InGaB2Sb4 (space group Amm2) by HISS → lowest optical phonon at the zone centre (negative if imaginary) 38.38 cm⁻¹
orthorhombic CaLaPtCu (space group Amm2, no. 38) by r²SCAN+rVV10 → volume 24 Å³ per atom
L12 Pt3Sn (space group Pm-3m), -1% biaxial strain in the (001) plane by PBEsol+SOC → density of states within about 0.2 eV of the Fermi level 0.326 states/eV per atom, mean Fermi velocity 2.534 10⁵ m/s
α-SnS, under biaxial strain of +1.5% in the (001) plane by GW (G0W0@r²SCAN) → calculated band gap 1.6 eV [lab value: unstrained SnS (orthorhombic (GeS-type, Pnma)): band gap 1.16 eV (single crystal, 20 K, x-polarised optical absorption)]
W2CrSe4Te2 (space group P3m1) by LDA+U (remark: not the ground state; doubtful) → mean electron mass 0.72 electron masses
orthorhombic Ti3TaO7 (space group C2221, no. 20) by TASK → net moment 0.2 μB per atom
orthorhombic HRhO2 (space group Pmn21, no. 31) by HSE06+D3(BJ) → volume 9 Å³ per atom
orthorhombic Mg2ZrO4 (space group Imma, no. 74) by DFT (PBEsol) → energy of formation -3.0 eV per atom
8H-ZnS, -3.6% biaxial strain in (10-10), no Poisson relaxation by DFT (r2SCAN) (remark: without LO-TO splitting) → top optical phonon 377 cm⁻¹ [lab value: unstrained ZnS (F-43m): highest zone-centre phonon 278 cm⁻¹ (at 16 K, by Raman scattering)]
rhombohedral SrCaNI (space group R-3m, no. 166) by AM05 (remark: doubtful) → hole mass (harmonic mean over directions) 3.300 m_e
hexagonal Mg2IrAl3 (space group P63/mmc, no. 194) by DFT (PBEsol) → density of states within about 0.4 eV of the Fermi level 0.398 states/eV per atom, shear modulus (Hill average) 53.39 GPa, Young's modulus (Hill average) 136.9 GPa, elastic constant C11 157.9 GPa, elastic constant C12 71.36 GPa, elastic constant C13 67.58 GPa
orthorhombic Li3Nb2VCo3Al3 (space group Imm2, no. 44) by PET-OMat-S+D3(BJ) (machine-learned potential) → bulk modulus 150 GPa
orthorhombic SiC (space group Cmmm, no. 65), under biaxial strain of +0.8% in the (001) plane by GFN1-xTB (tight binding) → energy relative to the unstrained cell 1.438 meV/atom, mean in-plane stress, positive in tension 1.871 GPa
trigonal BaLaZn2Si2 (space group P-3m1, no. 164) by SevenNet-l3i5 (machine-learned potential) → elastic constant C44 19.80 GPa, Poisson's ratio (Hill average) 0.313, longitudinal speed of sound in a polycrystal 4.102 km/s, transverse speed of sound in a polycrystal 2.140 km/s, elastic Debye temperature 244.9 K
D022 VNi3, +1.5% biaxial strain in (001), no Poisson relaxation by MEAM (force field) → energy relative to the unstrained cell 7.531 meV/atom, mean in-plane stress, positive in tension 6.439 GPa
OsSi4P4 (space group P1) by DFT (LDA) → calculated band gap 1.3 eV